First-principles data

1. ZnSb$_2$ (space group P2$_1$/c), temperature: 300, bands: hse06, carriers: holes, doping: 19: AMSET without the carriers' screening of phonons (r2SCAN's bands fitted to HSE06's, with spin-orbit coupling) hole mobility at room temperature (AMSET) 655 cm²/(V s), second-best-axis μ$_p$ at room temperature computed with AMSET 404 cm²/(V s), POP share of the total hole scattering rate at room temperature (pure crystal) 75 %, hole POP scattering rate at room temperature (undoped crystal) 8.0 per ps, hole mobility at p = 10¹⁹ cm⁻³ and 300 K (AMSET) 276 cm²/(V s), hole conductivity σ$_p$ from AMSET (10¹⁹ holes/cm³, 300 K) 443 S/cm
2. IrPt$_3$NaCs$_2$Te$_6$ (space group R$\bar{3}$m), temperature: 300, bands: hse06, carriers: holes, doping: 19: AMSET without the carriers' screening of phonons (r2SCAN's bands fitted to HSE06's, with spin-orbit coupling) hole mobility at room temperature (AMSET) 33 cm²/(V s), second-best-axis μ$_p$ at room temperature computed with AMSET 39 cm²/(V s), POP share of the total hole scattering rate at room temperature (pure crystal) 91 %, hole POP scattering rate at room temperature (undoped crystal) 64.2 per ps, hole mobility at p = 10¹⁹ cm⁻³ and 300 K (AMSET) 24 cm²/(V s), hole conductivity σ$_p$ from AMSET (10¹⁹ holes/cm³, 300 K) 39 S/cm
3. CuAgSiTe$_3$ (space group Cc), temperature: 300, bands: hse06, carriers: holes, doping: 19: AMSET without the carriers' screening of phonons (r2SCAN's bands fitted to HSE06's, with spin-orbit coupling) hole mobility at room temperature (AMSET) 545 cm²/(V s), second-best-axis μ$_p$ at room temperature computed with AMSET 282 cm²/(V s), POP share of the total hole scattering rate at room temperature (pure crystal) 92 %, hole POP scattering rate at room temperature (undoped crystal) 11.1 per ps, hole mobility at p = 10¹⁹ cm⁻³ and 300 K (AMSET) 204 cm²/(V s), hole conductivity σ$_p$ from AMSET (10¹⁹ holes/cm³, 300 K) 327 S/cm
4. ScHgCsTe$_3$ (space group Cmcm), temperature: 300, bands: hse06, carriers: holes, doping: 19: AMSET without the carriers' screening of phonons (r2SCAN's bands fitted to HSE06's, with spin-orbit coupling) hole mobility at room temperature (AMSET) 38 cm²/(V s), second-best-axis μ$_p$ at room temperature computed with AMSET 45 cm²/(V s), POP share of the total hole scattering rate at room temperature (pure crystal) 99 %, hole POP scattering rate at room temperature (undoped crystal) 147.8 per ps, hole mobility at p = 10¹⁹ cm⁻³ and 300 K (AMSET) 31 cm²/(V s), hole conductivity σ$_p$ from AMSET (10¹⁹ holes/cm³, 300 K) 50 S/cm
5. β-aluminum titanate (space group Cmcm), temperature: 300, carriers: holes, doping: 19: AMSET in r2SCAN hole mobility at room temperature (AMSET) 55 cm²/(V s), AMSET-predicted Seebeck coefficient α at n$_h$ = 10¹⁹ cm⁻³ and T = 300 K 292 μV/K, maximum p-type power factor at room temperature from AMSET 6.4 μW/(cm K²)
6. Bi$_2$Sn$_2$PbAu$_3$Pt$_2$Sc$_5$ (space group Imm2), temperature: 300, bands: hse06, carriers: holes, doping: 19: AMSET without the carriers' screening of phonons (r2SCAN's bands fitted to HSE06's, with spin-orbit coupling) hole mobility at room temperature (AMSET) 832 cm²/(V s), second-best-axis μ$_p$ at room temperature computed with AMSET 813 cm²/(V s), POP share of the total hole scattering rate at room temperature (pure crystal) 90 %, hole POP scattering rate at room temperature (undoped crystal) 5.1 per ps, hole mobility at p = 10¹⁹ cm⁻³ and 300 K (AMSET) 385 cm²/(V s), hole conductivity σ$_p$ from AMSET (10¹⁹ holes/cm³, 300 K) 617 S/cm
7. ScAgSe$_2$ (space group P$\bar{3}$m1), temperature: 300, carriers: holes, doping: 19: AMSET, without screening, in r2SCAN hole mobility at room temperature (AMSET) 69 cm²/(V s), AMSET-predicted Seebeck coefficient α at n$_h$ = 10¹⁹ cm⁻³ and T = 300 K 239 μV/K, maximum p-type power factor at room temperature from AMSET 7.4 μW/(cm K²)
8. chalcopyrite silver indium telluride: AMSET without the carriers' screening of phonons (r2SCAN's bands fitted to HSE06's, with spin-orbit coupling) hole mobility at room temperature (AMSET) 115 cm²/(V s), maximum p-type power factor at room temperature from AMSET 10.1 μW/(cm K²), AMSET-predicted Seebeck coefficient α at n$_h$ = 10¹⁹ cm⁻³ and T = 300 K 253 μV/K, ZT_max (p-type, T = 300 K, κ$_{ph}$ assumed) 0.24, second-best-axis μ$_p$ at room temperature computed with AMSET 103 cm²/(V s), hole POP scattering rate at room temperature (undoped crystal) 31.7 per ps; vs experiment: hole mobility 100 cm²/(V s)
9. half-Heusler NiScSb, temperature: 300, bands: hse06, carriers: holes, doping: 19: AMSET without the carriers' screening of phonons (r2SCAN's bands fitted to HSE06's, with spin-orbit coupling) hole mobility at room temperature (AMSET) 403 cm²/(V s), second-best-axis μ$_p$ at room temperature computed with AMSET 403 cm²/(V s), POP share of the total hole scattering rate at room temperature (pure crystal) 94 %, hole POP scattering rate at room temperature (undoped crystal) 10.8 per ps, hole mobility at p = 10¹⁹ cm⁻³ and 300 K (AMSET) 204 cm²/(V s), hole conductivity σ$_p$ from AMSET (10¹⁹ holes/cm³, 300 K) 327 S/cm; vs experiment: hole mobility 24 cm²/(V s) (polycrystal, 295 K, Hall mobility, Hall effect)